Simulation summary

Ge3Sn (P3m1)
functional: PET-OMAD-S (machine-learned potential)
remark: without LO-TO splitting
highest Γ-point phonon frequency: 262 cm⁻¹

wurtzite ZnO, +3% equibiaxial strain in (0001)
functional: WC
remark: without LO-TO splitting
highest Γ-point phonon frequency: 508 cm⁻¹
expt.: ZnO (P63mc): highest zone-centre phonon = 552 cm⁻¹ (the silent B1 mode, at 10 K, by inelastic neutron scattering, on a single crystal)

NiReAs (F-43m, No. 216), at the lattice parameters of ReNiSb
functional: GGA-PBEsol
remark: doubtful: differences from other cells or methods may come from unequal k-meshes, smearings or other settings; without LO-TO splitting
highest Γ-point phonon frequency: 181 cm⁻¹

Li2CoCl4 (Cmmm), +1.6% uniaxial strain along [100]
functional: r²SCAN
remark: without LO-TO splitting
highest Γ-point phonon frequency: 365 cm⁻¹

perovskite SnBaO3, uniaxial strain ε = +0.5% along [111]
functional: vdW-DF2
remark: without LO-TO splitting
highest Γ-point phonon frequency: 524 cm⁻¹
expt.: SnBaO3 (cubic perovskite, Pm-3m): highest zone-centre phonon = 723 cm⁻¹ (single crystal, LO3 mode, flux-grown, far-IR spectroscopy)

Na6CTe (Pmmm, No. 47)
functional: WC
remark: without LO-TO splitting
highest Γ-point phonon frequency: 315 cm⁻¹

beta-NaFeO2-type MgSiN2, uniaxial strain ε = -1.2% along [010]
functional: GGA-PBEsol
remark: without LO-TO splitting
highest Γ-point phonon frequency: 948 cm⁻¹
expt.: unstrained MgSiN2 (wurtzite-derived orthorhombic, Pna21): highest zone-centre phonon = 1026 cm⁻¹ (powder, Raman)

PbSi5 (P3m1, No. 156)
functional: SevenNet-0 (machine-learned potential)
remark: doubtful: it relaxed to a cell whose proportions differ from the given one's by over 8%; without LO-TO splitting
highest Γ-point phonon frequency: 434 cm⁻¹

NiCoRuSi6 (Imm2, No. 44)
functional: PET-OMat-S (machine-learned potential)
remark: without LO-TO splitting
highest Γ-point phonon frequency: 363 cm⁻¹

PbCd2S3 (Cmmm)
functional: WC
remark: without LO-TO splitting
highest Γ-point phonon frequency: 303 cm⁻¹

ordered InP0.5Sb0.5 (P3m1, No. 156)
functional: PET-OMat-S (machine-learned potential)
remark: without LO-TO splitting
highest Γ-point phonon frequency: 274 cm⁻¹

GaBP2 (R3m, No. 160), +1% equibiaxial strain in (0001)
functional: PET-OMAD-S (machine-learned potential)
remark: without LO-TO splitting
highest Γ-point phonon frequency: 708 cm⁻¹

Na3Cl2I (P-3m1), +0.8% biaxial strain in the (0001) plane
functional: PET-MAD-S 1.6 (machine-learned potential)
remark: without LO-TO splitting
highest Γ-point phonon frequency: 211 cm⁻¹

VTaC2 (P4/mmm, No. 123)
functional: GGA-PBEsol
remark: without LO-TO splitting
highest Γ-point phonon frequency: 703 cm⁻¹

CuPt-ordered InGaP2 (R3m)
functional: PET-OMat-S (machine-learned potential)
remark: without LO-TO splitting
highest Γ-point phonon frequency: 339 cm⁻¹
expt.: InGaP2 (alloy, F-43m): highest zone-centre phonon = 372 cm⁻¹ (infrared transmission)

MoP (P-6m2), at 10 GPa
functional: LDA
remark: without LO-TO splitting
highest Γ-point phonon frequency: 449 cm⁻¹
expt.: MoP (P-6m2) at ambient pressure: highest zone-centre phonon = 409 cm⁻¹ (single crystal, Raman at room temperature)

BeCd3S2Se2 (P3m1, No. 156)
functional: MACE-MPA-0 (machine-learned potential)
remark: without LO-TO splitting
highest Γ-point phonon frequency: 509 cm⁻¹

ordered In0.5Ga0.5S, 2D sheet, at the lattice parameters of InGaSe2
functional: GGA-PBEsol
remark: without LO-TO splitting
highest Γ-point phonon frequency: 294 cm⁻¹

CdS (P63mc, No. 186), at the lattice parameters of CdSe
functional: PBE+D3(BJ)
remark: without LO-TO splitting
highest Γ-point phonon frequency: 244 cm⁻¹
expt.: CdS (F-43m): highest zone-centre phonon = 246 cm⁻¹ (film, 4.1 nm, 100 K, in situ resonant Raman)

rock-salt AgCl, at the lattice parameters of AgBr
functional: GGA-PBEsol
remark: without LO-TO splitting
highest Γ-point phonon frequency: 54 cm⁻¹
expt.: unstrained AgCl (Fm-3m): highest zone-centre phonon = 119 cm⁻¹ (25 K, far-infrared reflection)

Cu3AgTi4 (Amm2, No. 38)
functional: EAM (force field)
remark: doubtful: it relaxed to a cell whose proportions differ from the given one's by over 8%; without LO-TO splitting
highest Γ-point phonon frequency: 274 cm⁻¹

ordered Sc0.5In0.5N (P4/nmm, No. 129)
functional: GGA-PBE
remark: without LO-TO splitting
highest Γ-point phonon frequency: 572 cm⁻¹

NbSi (Cmmm)
functional: MACE-MPA-0 (machine-learned potential)
remark: without LO-TO splitting
highest Γ-point phonon frequency: 331 cm⁻¹

MgTe (P63mc, No. 186)
functional: GGA-PBE
remark: without LO-TO splitting
highest Γ-point phonon frequency: 270 cm⁻¹

Cd2MgS3 (Imm2, No. 44)
functional: GGA-PBEsol
remark: without LO-TO splitting
highest Γ-point phonon frequency: 339 cm⁻¹

B2 W0.5Mo0.5
functional: PET-OMAD-S (machine-learned potential)
remark: without LO-TO splitting
highest Γ-point phonon frequency: 180 cm⁻¹

ZnMgCd3SeTe4 (C222, No. 21)
functional: PET-OMat-S (machine-learned potential)
remark: without LO-TO splitting
highest Γ-point phonon frequency: 246 cm⁻¹

rock-salt AgI
functional: LDA
remark: without LO-TO splitting
highest Γ-point phonon frequency: 78 cm⁻¹
expt.: AgI (P63mc): highest zone-centre phonon = 112 cm⁻¹ (nanostructure, Raman scattering)

ZnIr2B2 (I4/mmm, No. 139), -3.6% (001) biaxial strain, out-of-plane dimension fixed
functional: GGA-PBE
remark: without LO-TO splitting
highest Γ-point phonon frequency: 771 cm⁻¹

ordered HgS0.5Te0.5 (P3m1, No. 156)
functional: Stillinger-Weber (force field)
remark: without LO-TO splitting
highest Γ-point phonon frequency: 329 cm⁻¹

Fe4Pt (I4/mmm)
functional: PET-OMat-S (machine-learned potential)
remark: without LO-TO splitting
highest Γ-point phonon frequency: 281 cm⁻¹

VWN2 (P-3m1)
functional: MACE-MPA-0 (machine-learned potential)
remark: without LO-TO splitting
highest Γ-point phonon frequency: 525 cm⁻¹